We ran r²SCAN+U on a random alloy of W0.25Rh0.75O2 [P42/mnm] and found that its volume is 10.7 Å³/atom.

We ran r²SCAN on C$_2$Sr-II and found that its volume is 19.3 Å³/atom. Experiment gives it a volume of 19.25 Å³/atom (diffraction).

When IrRhSi$_2$Sr$_2$ [P$\bar{4}$m2] is calculated with r²SCAN+rVV10, the volume is 24.2 Å³/atom.

When PdTiTe4 [P2/m] is calculated with r²SCAN+rVV10, the volume is 26.7 Å³/atom.

When a random solid solution of La$_3$Ir$_{0.875}$Nb$_{0.125}$O$_7$ [Cmcm] is calculated with r²SCAN, the volume is 14.6 Å³/atom.

We ran r²SCAN on Al$_4$C$_5$Hf$_2$ [R$\bar{3}$m] and found that its volume is 11.8 Å³/atom.

When a random alloy of CuGa0.625B0.375Se2 [I-42d] is calculated with r²SCAN, the volume is 19.9 Å³/atom.

We ran r²SCAN on a random solid solution of Ta$_x$Nb$_{1-x}$Si$_2$ (x = 0.5) [P6$_2$22] and found that its volume is 14.5 Å³/atom.

We ran r²SCAN on a random solid solution of Ca$_x$Mg$_{1-x}$O (x = 0.892) [Fm$\bar{3}$m] and found that its volume is 13.3 Å³/atom.

We ran r²SCAN+rVV10 on CoGaSr [P4/nmm] and found that its volume is 22.5 Å³/atom.

We ran r²SCAN+rVV10 on monoclinic MnS$_4$Sb$_2$ and found that its volume is 23.5 Å³/atom. Experimentally, MnS4Sb2 (Pnma) has a volume of 22.45 Å³/atom (diffraction).

When a random alloy of V0.5Sn0.5O2 [Pmma] is calculated with r²SCAN+U, the volume is 11.0 Å³/atom.